DFT results

With r²SCAN, we obtain for cubic MgZr3N4 (Pm-3m) (face: (3 1 1)) a proportion of the equilibrium crystal habit covered by {311} faces of 0.0 %. Calculations on Li on Mg's site in CsLaMgTe3 (Cmcm) with r2SCAN, against HSE06's band edges yield an acceptor level above the VBM of 0.58 eV, a deepest defect level measured from the nearest band edge of 0.58 eV, a photon energy at the acceptor emission maximum of 1.32 eV and a classical barrier for nonradiative carrier capture of 0.62 eV. Calculations on triclinic La3ThW6O24 (P1) (pH: 7) with a Pourbaix diagram (r2SCAN, with tabulated energies of ions and oxides) yield a Pourbaix decomposition energy at pH 7 and 1.23 V of 0.10 eV/atom, an atomic fraction lost to dissolution or gas evolution at pH 7 and 1.23 V (excluding O and H) of 90 % and a V(O-containing solid products)/V(parent) at pH 7, E = 1.23 V of 0.1. Calculations on BaPaTaO6 (Pna21) with r²SCAN yield an ε_s of 25. Calculations on TiVTe2 (P-3m1) with r2SCAN+rVV10 yield a magnetic moment of 0.0 μ_B/atom. With HSE06, we obtain for Sr7BeMn16F48 (Cm) a cell volume per atom of 15 Å³ per atom. With HSE06, we obtain for NaAgGeF6 (Pnn2) a calculated smallest direct gap of 5.00 eV, a calculated band gap including spin-orbit coupling of 4.87 eV, a density ρ of 3.57 g/cm³ and a formation energy ΔE_cp relative to the most competing phases of 14 meV/atom. With r²SCAN, we obtain for TaW6Pt (P4/nmm) an E_form of -0.2 eV/atom. With r²SCAN, we obtain for tetragonal KIn6As5Te2 (001) (P-4m2) an E_vac − E_VBM of 2.6 eV. Calculations on the V(Pd)^0 defect in hexagonal LaPd5 (P6/mmm) with PBEsol yield a vacancy-induced change in total magnetic moment of 0.00 Bohr magnetons. With r2SCAN+U, we obtain for orthorhombic Ba16Cu7ThHfTe7O48 (Amm2) an E_form of -2.3 eV/atom. Calculations on rhombohedral TlIn2Ga2O6(AsO4) (R-3) with r2SCAN+rVV10 yield a cell volume per atom of 12 Å³ per atom. Calculations on monoclinic Gd3O(CO3)3(OH) (C2) with r²SCAN yield a density ρ of 5.71 g/cm³, a formation energy ΔE_cp relative to the most competing phases of 39 meV/atom and a cohesive energy of 6.27 eV/atom. With r²SCAN, we obtain for hexagonal AgBe4SbO7 (P6_3mc) a compression modulus of 206 GPa. Calculations on CsScSe2 (R-3m) with r2SCAN+rVV10 yield a cell volume per atom of 29 Å³ per atom. Calculations on triclinic K3SbO (P-1) with HSE06 yield a calculated smallest direct gap of 1.51 eV and a calculated band gap including spin-orbit coupling of 1.36 eV. Calculations on Hf2Hg (P63/mmc) with r²SCAN yield a density ρ of 14.05 g/cm³, a formation energy ΔE_cp relative to the most competing phases of 129 meV/atom, a cohesive energy of 4.43 eV/atom and a density of states at the Fermi level of 0.71 per eV per atom. Calculations on tetragonal Ir2Au4Be2Al (I4/mmm) with r²SCAN yield a calculated energy band gap of 0.0 eV. With r²SCAN, we obtain for Mn4Fe4Si7 (I4/mmm) a cell volume per atom of 12 Å³ per atom. Calculations on Zn2TeS (Cm) with r²SCAN yield a r2SCAN-calculated ε_inf of 6.77. As measured, Mn2O3 (Ia-3) has a volume of 10.43 Å³/atom (diffraction). With r²SCAN, we obtain for orthorhombic Mn2O3 (Pbcn) a cell volume per atom of 10 Å³ per atom. Calculations on TaNbIr (Cmmm) with r²SCAN yield a compression modulus of 261 GPa. Calculations on tetragonal Ti3Cu2CdGa6 (P4/mmm) with r2SCAN+rVV10 yield a magnetic moment of 0.0 μ_B/atom. With r²SCAN, we obtain for Sc5AsS6 (P-1) a cell volume per atom of 21 Å³ per atom.